According to r2SCAN meta-GGA, MoO4Sr [C2/c] (lattice fixed to that of HgMoO4) has an average nearest-neighbor distance of 1.871 Å and an average distance from the Sr site to its 2 nearest neighbors of 2.346 Å. At the SevenNet-l3i5 (machine-learned potential) level, MoN3NbZr [P-3m1] shows a bulk modulus B0 of 288 GPa. At the HSE06 hybrid DFT level, CGaNb2 [R3m] shows a cell volume per atom of 14.2 Å³/atom. According to HSE06 hybrid DFT, HgMg2Te5Zn2 [R3m] (+4.5% shear, axes [0001] and [11-20]) has an average nearest-neighbor distance of 2.725 Å, a shortest Te nearest-neighbour distance of 2.665 Å and a maximum distance from Te to its first-shell neighbors of 2.821 Å. According to MACE-MPA-0 (machine-learned potential), CuIr2W [I4/mmm] (remark: without LO-TO splitting) has a highest Γ-point phonon frequency of 200 1/cm. According to DFT (PBEsol), CdS4TeZn4 [R3m] has a minimum optical phonon frequency ω_min at the Γ point (imaginary modes negative) of 32.57 1/cm and a κ_lat ⊥ c at 300 K of 9.974 W/m·K. At the DFT (PBEsol) level, Ru4Zn3NiP4 [P-43m] shows an isotropic aggregate VP of 5.686 km s⁻¹, a speed of sound (shear waves, polycrystal) of 2.421 km s⁻¹ and an elastic Debye temperature θD of 340.4 K. According to HSE06 hybrid DFT, AsCdNTh [R-3m] (+0.75% [11-20] uniaxial strain) (remark: without LO-TO splitting) has a highest Γ-point phonon frequency of 555 1/cm. According to DFT (PBEsol), CrF6Pb [R-3m] has a speed of sound (shear waves, polycrystal) of 1.748 km s⁻¹ and an elastic Debye temperature θD of 251.7 K. According to r2SCAN meta-GGA, SiSe2 [I-42d] (at 1.5 GPa) (remark: without LO-TO splitting) has a highest Γ-point phonon frequency of 456 1/cm. Experimentally, SiSe2 (bulk chain structure of edge-sharing tetrahedra, Ibam) at ambient pressure has a highest zone-centre phonon of 515 cm⁻¹ (Raman). According to DFT (PBEsol), AuCaO2 [C2/m] has a low-frequency dielectric constant of 18.0. At the rVV10 level, C4CuN3 [Ima2] (remark: without LO-TO splitting) shows a highest Γ-point phonon frequency of 2221 1/cm. According to DFT (PBEsol), Co5MnNi2 [I4/mmm] has a speed of sound (shear waves, polycrystal) of 3.505 km s⁻¹ and an elastic Debye temperature θD of 530.3 K. According to HSE06 hybrid DFT, scheelite-type BaO4W [I4_1/a] (P = 1.5 GPa) has a calculated band gap of 6.34 eV. According to DFT-LDA, LaMgNi2P2 [P-3m1] has a ΔEf of -0.97 eV per atom. According to PET-MAD-S 1.6 (machine-learned potential), Ge3PbSi [Imm2] (+3% [010] uniaxial strain) has a minimum optical phonon frequency ω_min at the Γ point (imaginary modes negative) of 33.17 1/cm.